(CNS3Br)(AsF6) (P-1): theory against experiment

Volume: calculated: r²SCAN+rVV10 16.67 Å³/atom | lab: 17.51 Å³/atom (198 K, diffraction)